Computed values

Compound; Space group; System; observed; Method; Remark; Result
Rb2CsTcO4; I-4; -; -; r2SCAN+D3(BJ); -; ε(0) 8.7
tetragonal CaGaN; #123; -; CaGaN (phase not stated): density 4.268 g/cm³ (tetragonal, X-ray density); r2SCAN meta-GGA; -; "crystal density 4.185 g cm⁻³; mean nearest-neighbour (NN) spacing 2.159 Å; cell length a 3.504 Å; c-axis length 4.000 Å; mean Ga-site bond distance (CN = 2) 2.000 Å"
orthorhombic Ir2In2B; #71; at 3 GPa; -; r2SCAN meta-GGA; -; calculated electronic band gap 0.00 eV
orthorhombic In3AsS2; #71; on the lattice of Sc3AsS2; -; r2SCAN meta-GGA; without LO-TO splitting; maximum zone-center phonon frequency (no LO-TO splitting) 298 1/cm
monoclinic Pb7Sn3; #12; -; -; GGA-PBEsol; -; mean atomic volume 29.0 Å³/atom
cubic Pt7Pd; #225; -; -; EAM (force field); -; softest optical mode frequency at q = 0 (negative if unstable) 69.78 1/cm
MgZnSSe; Pmm2; +1% biaxial strain in the (001) plane; -; HSE06 hybrid DFT; -; calculated electronic band gap 3.14 eV
monoclinic Ti3TaSe6Te2; #10; on the lattice of Hf3TaSe6Te2; -; r2SCAN+rVV10; without LO-TO splitting; maximum zone-center phonon frequency (no LO-TO splitting) 280 1/cm
rhombohedral ordered Hg0.75Zn0.25Se; #160; -; -; GGA-PBEsol; -; enthalpy of formation -0.30 eV/atom
monoclinic ordered Sn0.2Ge0.7Si0.1; #8; -; -; GGA-PBEsol; -; calculated electronic band gap 0.00 eV
vacancy-ordered double perovskite cesium hexachloroplatinate; #225; at 2 GPa; Cs2PtCl6 (Fm-3m) at ambient pressure: volume 29.35 Å³/atom (diffraction); GGA-PBEsol; -; mean atomic volume 26.1 Å³/atom
PdPtNi2; P4/mmm; on the lattice of FePtNi2; -; SevenNet-0 (machine-learned potential); without LO-TO splitting; maximum zone-center phonon frequency (no LO-TO splitting) 254 1/cm
monoclinic BaHBrCl; #6; -; -; WC; -; mean atomic volume 25.5 Å³/atom
tetragonal Ta3Nb4; #139; +1.5% biaxial strain in the (110) plane; -; PET-OMat-S (machine-learned potential); -; mean atomic volume 18.4 Å³/atom
orthorhombic Ni5Sn; #65; -; -; HSE06 hybrid DFT; -; softest optical mode frequency at q = 0 (negative if unstable) 139.4 1/cm
AlHfNbO6; P-31c; -; -; GGA-PBEsol; -; enthalpy of formation -2.91 eV/atom
tetragonal Nb3Ni2; #139; -; -; MACE-MPA-0 (machine-learned potential); -; softest optical mode frequency at q = 0 (negative if unstable) 106.6 1/cm
AgNi4Zn5; P4/mmm; -; -; PBEsol+DMFT; -; "maximum PM-phase persistent d-shell moment 0.050 μ_B; highest instantaneous on-site magnetic moment of the d electrons 0.905 μ_B; effective mass enhancement 1.223"
CaGeN; P4/nmm; -; -; GGA-PBEsol; -; mean atomic volume 15.6 Å³/atom
monoclinic InAlTe3; #12; -; -; rVV10; -; softest optical mode frequency at q = 0 (negative if unstable) 26.92 1/cm
hexagonal Nb4ZnAlN2; #187; -; -; r2SCAN meta-GGA; -; enthalpy of formation -0.71 eV/atom
orthorhombic MoW3Ir2Ni2; #42; -; -; r2SCAN meta-GGA; -; mean atomic volume 14.0 Å³/atom
orthorhombic ZrTiSi2O8; #21; -; -; r2SCAN meta-GGA; -; "crystal density 4.184 g cm⁻³; mean nearest-neighbour (NN) spacing 1.812 Å; cell length a 5.171 Å; b-axis length 9.582 Å; c-axis length 5.178 Å; mean Si-site bond distance (CN = 6) 1.815 Å"
platinum; -; +2.25% biaxial strain in the (111) plane, other dimensions held; -; MEAM (force field); -; "E(ε) − E(0) 26.99 meV/atom; mean biaxial stress (tension positive) 11.89 GPa"
MgZnO2; P-6m2; -; -; r2SCAN meta-GGA; -; mean atomic volume 11.2 Å³/atom
tetragonal LuInV2O8; #82; -; -; GGA-PBEsol; -; "G_VRH 49.98 GPa; Young's modulus E in the Hill approximation 135.9 GPa; frequency of the highest optical mode at Γ in the computed cell 818.3 1/cm; enthalpy of mixing ΔH_mix from the I41/a end members LuVO4 and InVO4 2.274 meV/atom; ν (Hill average) 0.360; polycrystalline longitudinal sound velocity 5.920 km/s"
tetragonal Fr2AgBiBr5Cl; #107; -; -; r2SCAN meta-GGA; -; "frequency of the highest optical mode at Γ in the computed cell 206.3 1/cm; enthalpy of mixing ΔH_mix from the Fm-3m end members Fr2AgBiCl6 and Fr2AgBiBr6 2.459 meV/atom"
orthorhombic KNa3C4N4; #42; -; -; PET-OMAD-S (machine-learned potential); -; mean atomic volume 17.3 Å³/atom
orthorhombic LaYIn2S6; #31; -; -; r2SCAN meta-GGA; doubtful: the cell and its end members may not have kept one structure; enthalpy of mixing ΔH_mix from the Pnma end members YInS3 and LaInS3 2.032 meV/atom
rhombohedral Ti2Zn2C; #166; -; -; LAK; doubtful: it includes the strain energy of another functional's geometry; enthalpy of formation -0.42 eV/atom
Pd3Au; R-3m; -; -; PET-OMat-S (machine-learned potential); -; frequency of the highest optical mode at Γ in the computed cell 194.2 1/cm
hexagonal KIBr2; #194; -; -; r2SCAN meta-GGA; -; enthalpy of formation -1.17 eV/atom